DFT results

Calculations on cubic Li2PdIn (F-43m) with GGA-PBE yield a V/N of 16.5 Å³ per atom.

With PET-MAD-S 1.6 (machine-learned potential), we obtain for NaMgSb (P4/nmm) (on the lattice of NaMgBi) a Hill shear modulus of 14.81 GPa, a VRH Young's modulus of 36.65 GPa, a C11 of 58.51 GPa, a C12 of 1.44 GPa, a C13 of 11.98 GPa and a C33 of 42.25 GPa.

With SevenNet-l3i5 (machine-learned potential), we obtain for SrPbTi2O6 (Pmm2) a ΔE_f of -2.73 eV per atom.

With mBJ, we obtain for Ga5InN6 (R3) a hole eff. mass (directional harmonic avg.) of 0.535 m0.

Calculations on trigonal YScGaN3 (P3m1) (under biaxial strain of -3.6% in the (0001) plane, other dimensions fixed) with GGA-PBEsol yield an ε(0) of 40.2.

Calculations on hexagonal HfSeTe (P-6m2) with r2SCAN+rVV10 yield an electronic DOS in a window of about ±0.2 eV centered on the Fermi energy of 0.259 states/eV per atom.

Calculations on AgNiSb2 (P-3m1) with PET-OMat-S (machine-learned potential) yield a Hill shear modulus of 28.48 GPa, a VRH Young's modulus of 76.49 GPa, a C11 of 115.5 GPa, a C12 of 63.28 GPa, a C13 of 59.71 GPa and a C33 of 135.5 GPa.

With SevenNet-0 (machine-learned potential), we obtain for tetragonal Fe2Co3Ni3 (P4mm) a C44 of 72.75 GPa, a Poisson's ratio (Hill) of 0.369, a v_L (polycrystal) of 4.928 km s⁻¹, an isotropic aggregate V_S of 2.248 km s⁻¹ and an elastic Debye temperature θ_D of 338.7 K.

Calculations on hexagonal zinc tin nitride (ZnSnN2) (P-6m2) with r²SCAN yield a DOS(E_F) of 0.274 states/eV per atom.

Calculations on hexagonal Ga2AlN3 (P63mc) (biaxial ε_∥ = -3%, (10-10) plane) with MACE-MPA-0 (machine-learned potential) yield an energy relative to the unstrained structure of 23.05 meV atom⁻¹ and a mean biaxial stress (tension positive) of -11.06 GPa.

With GGA-PBE, we obtain for monoclinic Zr2SnPtS8 (C2/m) (biaxial ε_∥ = +1.2%, (100) plane) (remark: doubtful) a hole eff. mass (directional harmonic avg.) of 0.750 m0.

Calculations on high-temperature clinoenstatite (magnesium metasilicate) (C2/c) (uniaxially strained by +2% along [010]) with rigid-ion Morse (force field) yield an energy relative to the unstrained structure of 1.160 meV atom⁻¹ and a uniaxial stress (tension positive) of 1.708 GPa.

With GGA-PBEsol, we obtain for monoclinic TiGe2O6 (C2) a V/N of 15.2 Å³ per atom.

With GGA-PBE, we obtain for TiVMoN3 (P3m1) an electronic DOS in a window of about ±0.2 eV centered on the Fermi energy of 0.535 states/eV per atom.

With GGA-PBE, we obtain for GaInBi2 (P3m1) a V/N of 36.7 Å³ per atom.

With MACE-MPA-0 (machine-learned potential), we obtain for perovskite yttrium scandate (biaxial ε_∥ = +3%, (001) plane) an energy relative to the unstrained structure of 19.20 meV atom⁻¹ and a mean biaxial stress (tension positive) of 7.822 GPa.

In the lab, SrTiO3 (cubic perovskite, Pm-3m) shows a smallest direct gap of 3.77 eV (single crystal, 300 K, spectroscopic ellipsometry). Calculations on orthorhombic strontium titanate (SrTiO3) (Amm2) with GW (G0W0@LDA) yield a calculated smallest direct gap of 3.911 eV.

Calculations on tetragonal LaTeCl (P4/nmm) (uniaxially strained by -1.2% along [110]) with r²SCAN (remark: without LO-TO splitting) yield a top zone-centre optical mode of 246 cm-1.

Calculations on InAlN2 (P3m1) (+0.75% biaxial strain in the (0001) plane) with LDA yield a lattice constant a of 3.308 Å, a lattice constant c of 5.388 Å, a ρ of 5.523 g/cm^3, an avg. NN distance r_NN of 1.946 Å, a distance from nitrogen to the closest atom in its first coordination shell of 1.857 Å and a maximum distance from N to its first-shell neighbors of 2.162 Å.

With PBE+D3(BJ), we obtain for trigonal Nb2S2SeTe (P3m1) a V/N of 20.9 Å³ per atom.

Calculations on trigonal ScCu2GaO4 (P-3m1) (uniaxially strained by -1.6% along [0001]) with GGA-PBEsol (remark: without LO-TO splitting) yield a top zone-centre optical mode of 771 cm-1.

Calculations on cubic Fe3NiN (Pm-3m) (uniaxially strained by +1.5% along [110]) with MACE-MPA-0 (machine-learned potential) yield an energy relative to the unstrained structure of 1.703 meV atom⁻¹ and a uniaxial stress (tension positive) of 3.415 GPa.

Calculations on monoclinic Co2Ag3Al (P2/m) (fixed Co2Ag3Cu cell) with GGA-PBE yield an electronic DOS in a window of about ±0.2 eV centered on the Fermi energy of 0.875 states/eV per atom, a degree of spin polarisation around E_F of -64.11 % and a largest single-site spin moment (m_max) of 1.506 Bohr magnetons.

Calculations on rhombohedral Hf2Ti2VN5 (R-3m) (uniaxially strained by -3% along [11-20]) with GGA-PBE yield a calculated bandgap energy of 0.00 eV.